Simulation summary

Compound, Symmetry, Case, Method, Remark, Result, expt.
Mg₃Zn₂O₅, R-3m, "neutral zinc vacancy (VZn), 40 atoms per supercell", r²SCANh, -, computed widest gap near the Fermi level 4.222 eV; computed gap between filled and empty levels 0.000 eV; net spin moment of the cell 2 μB; largest spin moment on one atom 0.229 μB, -
InGa₂As₃, P3m1, -, LAK, -, computed widest gap near the Fermi level 0.400 eV; computed gap between filled and empty levels 0.400 eV, -
Ta₃NbO₁₀, Amm2, "neutral oxygen vacancy (VO) (site 2 of 6), 28 atoms per supercell", HSEsol, "doubtful: the cell, or its vacuum, may be too small for this result", computed widest gap near the Fermi level 2.534 eV; computed gap between filled and empty levels 1.351 eV, -
2H-tin disulfide, P-3m1, -, PBE+D3(BJ), -, computed widest gap near the Fermi level 1.340 eV; computed gap between filled and empty levels 1.340 eV, band gap = 2.1 eV (berndtite)
SnSi4C5, P3m1, "neutral Sn interstitial, 30-atom cell", HSEsol, -, computed widest gap near the Fermi level 1.086 eV; computed gap between filled and empty levels 1.086 eV, -
Ba2ZnMoO6, Fm-3m, -, HSEsol, -, computed widest gap near the Fermi level 3.545 eV; computed gap between filled and empty levels 3.545 eV, -
Rb₃Cr₂Cl₉, P6₃/mmc, "rhenium incorporated on the chromium sublattice (ReCr), 1 in every 4 substituted", HSE06 hybrid DFT, doubtful, computed widest gap near the Fermi level 1.444 eV, -
WMoSe₄, P-6m2, "neutral copper interstitial (Cuᵢ), 24 atoms per supercell", GGA-PBEsol, -, computed widest gap near the Fermi level 0.468 eV; computed gap between filled and empty levels 0.000 eV, "Mo0.5W0.5Se2 (monolayer, P63/mmc): optical gap = 1.65 eV (monolayer, 12 K, photoluminescence)"
Mg₄S₃Te, Pm, -, PBE0, -, computed widest gap near the Fermi level 3.605 eV; computed gap between filled and empty levels 3.605 eV, -
CdHgTe₂, P-4m2, -, mBJ, -, computed widest gap near the Fermi level 0.764 eV; computed gap between filled and empty levels 0.764 eV, -
Mg₂CdZn₃S₆, P3m1, -, PBE+D3(BJ), -, computed widest gap near the Fermi level 1.910 eV; computed gap between filled and empty levels 1.910 eV, -
Ga₆Se₃Te₂S, -, "neutral selenium vacancy (VSe) (site 2 of 2) in a sheet, 36 atoms per supercell", PBE+D3(BJ), -, computed widest gap near the Fermi level 0.772 eV; computed gap between filled and empty levels 0.772 eV, -
Mo₄Se₅Te₃, P3m1, -, GGA-PBEsol, -, computed widest gap near the Fermi level 0.360 eV; computed gap between filled and empty levels 0.360 eV, -
WMoSe3Te, Imm2, "neutral Mo vacancy, 24-atom cell", HSE06 hybrid DFT, -, computed widest gap near the Fermi level 0.279 eV; computed gap between filled and empty levels 0.254 eV, -
Zn₄Te₃S, P-43m, -, HSE06@PBE, -, computed widest gap near the Fermi level 1.932 eV; computed gap between filled and empty levels 1.932 eV, -
ScGaAlN₃, P3m1, "neutral gallium-on-aluminum antisite defect (GaAl), 24 atoms per supercell", r²SCAN+rVV10, -, computed widest gap near the Fermi level 1.759 eV; computed gap between filled and empty levels 1.759 eV, -
Mg₂GeHfO₆, R3, "neutral magnesium vacancy (VMg) (site 2 of 2), 40 atoms per supercell", r²SCAN+rVV10, -, computed widest gap near the Fermi level 4.450 eV; computed gap between filled and empty levels 0.054 eV, -
Al₂SeS, R3m, "neutral sulfur vacancy (VS), 28 atoms per supercell", HSE06@PBE, -, computed widest gap near the Fermi level 1.751 eV; computed gap between filled and empty levels 1.751 eV, -
B1 zinc oxide, -, "neutral oxygen vacancy (VO), 54 atoms per supercell", HSE06+D3(BJ)-ATM, -, computed widest gap near the Fermi level 1.654 eV; computed gap between filled and empty levels 1.654 eV, undoped ZnO (phase not stated): band gap = 3.2 eV (probably optical gap)
stannite-type Cu₂CdSnTe₄, -, "zinc incorporated on the copper sublattice (ZnCu), 1 in every 8 substituted", GGA-PBEsol, -, computed widest gap near the Fermi level 0.368 eV; computed gap between filled and empty levels 0.000 eV, -
Cd3Zn2S3Se2, Cm, "neutral Se vacancy (next to 3 Cd and 1 Zn), 30-atom cell", r2SCAN meta-GGA, -, computed widest gap near the Fermi level 1.517 eV; computed gap between filled and empty levels 1.517 eV, -
YScSi₂O₇, C2, -, HSE06 hybrid DFT, -, computed widest gap near the Fermi level 6.590 eV; computed gap between filled and empty levels 6.590 eV, -
Al₂AsSb, P-4m2, "phosphorus incorporated on the antimony sublattice (PSb), 1 in every 8 substituted", DFT-LDA, -, computed widest gap near the Fermi level 0.726 eV; computed gap between filled and empty levels 0.726 eV, -
Bi₄Sb₂Te₉, -, "neutral bismuth-on-antimony antisite defect (BiSb) in a sheet, 30 atoms per supercell", HSE06 hybrid DFT, -, computed widest gap near the Fermi level 1.265 eV; computed gap between filled and empty levels 1.265 eV, -
enargite-type copper thiophosphate, -, "neutral copper vacancy (VCu) (site 2 of 2), 32 atoms per supercell", r2SCAN meta-GGA, -, computed widest gap near the Fermi level 1.510 eV; computed gap between filled and empty levels 0.000 eV, -
Mg2GaAl3O8, C2/m, "In substituting for Mg, 1 in 4", GGA-PBE, -, computed widest gap near the Fermi level 2.957 eV; computed gap between filled and empty levels 0.000 eV, -
scandium nitride, I4/mmm, "neutral scandium vacancy (VSc), biaxial ε∥ = -3% on (001), 32 atoms/cell", PBE+rVV10L, -, computed widest gap near the Fermi level 0.272 eV; computed gap between filled and empty levels 0.000 eV, undoped ScN (Fm-3m): band gap = 0.9 eV
tantala, Cmmm, "neutral oxygen vacancy (VO) (site 3 of 3), 28 atoms per supercell", GGA-PBE, -, computed widest gap near the Fermi level 1.109 eV; computed gap between filled and empty levels 1.109 eV, undoped Ta2O5 (phase not stated): band gap = 4.2 eV (300 K)
tetragonal stannous fluoride, -, -, PBE0@PBE, -, computed widest gap near the Fermi level 4.759 eV; computed gap between filled and empty levels 4.759 eV, -
BiSbTe₃, C2/m, -, B3LYP, -, computed widest gap near the Fermi level 0.821 eV; computed gap between filled and empty levels 0.821 eV, -
Ge₃Si₃N₈, P-6, "oxygen incorporated on the nitrogen sublattice (ON) (next to 3 Si), 1 in every 16 substituted", DFT-LDA, -, computed widest gap near the Fermi level 2.267 eV; computed gap between filled and empty levels 0.000 eV, -
alpha-tungsten(VI) oxide, P4/ncc, -, r²SCANh, -, computed widest gap near the Fermi level 2.004 eV; computed gap between filled and empty levels 2.004 eV, WO3 (P21/c): band gap = 2.7 eV (n-type)